Simulation summary

Calculations on pyrargyrite Ag3SbS3 (space group R3c) with DFT (r2SCAN) yield a calculated smallest direct gap of 1.220 eV.
With DFT-PBEsol, we obtain for SrSi$_6$N$_8$ (space group Imm2) (sheared by +3% between the [001] and [100] axes) a calculated smallest direct gap of 3.415 eV.
Calculations on Pb$_3$Cl$_5$Br (space group Cmc2$_1$) (under 4.5 GPa pressure) with SCAN yield a calculated smallest direct gap of 3.206 eV.
Experiment gives Mo0.25W0.75S2 (alloy, P63/mmc) a band gap of 2.27 eV (1 layer, 300 K, scanning tunnelling spectroscopy). Calculations on W$_3$MoS$_8$ (space group Pmm2) (-1.5% (010) biaxial strain) with optB88-vdW yield a calculated smallest direct gap of 1.338 eV.